Calculated properties

KF2 (space group I4/mmm)
functional: PBEsol
volume: 16 Å³/atom

Se4 Te3 Y4 (space group C2/m, No. 12)
functional: PBEsol
volume: 29 Å³/atom

Ga1 Hf1 Ir2 (space group Fmmm, No. 69)
functional: HSE06
volume: 16 Å³/atom

Bi2 Ga7 P3 Sb2 (space group R3m, No. 160)
functional: PET-OMAD-S (machine-learned potential)
volume: 25 Å³/atom

Bi1 Ge1 Te3 (space group P-31m, No. 162)
functional: rVV10
volume: 35 Å³/atom

N2 Si1 Sr1 (space group I-42d, No. 122)
functional: B3PW91
volume: 13 Å³/atom
lab value: N2 Si1 Sr1 (P21/c): volume 13.71 Å³/atom (150 K, diffraction)

Ba1 F8 Pb3 (space group Pm-3m, No. 221)
functional: r²SCAN
volume: 18 Å³/atom

Co1 O3 Sn1 (space group R-3, No. 148)
functional: r2SCAN+rVV10
volume: 11 Å³/atom

Ba2 Co1 In1 (space group R3m, No. 160)
functional: r²SCAN
volume: 40 Å³/atom

Al2 As3 B1 (space group Imm2, No. 44), biaxial ε∥ = +0.5%, (100) plane
functional: HSE03
volume: 20 Å³/atom

Al1 C2 Hf1 (space group P4/mmm, No. 123), uniaxially strained by +2.4% along [001]
functional: WC
volume: 12 Å³/atom

Al3 As2 P1 (space group P63mc, No. 186), uniaxially strained by -1% along [1-100]
functional: GFN1-xTB (tight binding)
volume: 21 Å³/atom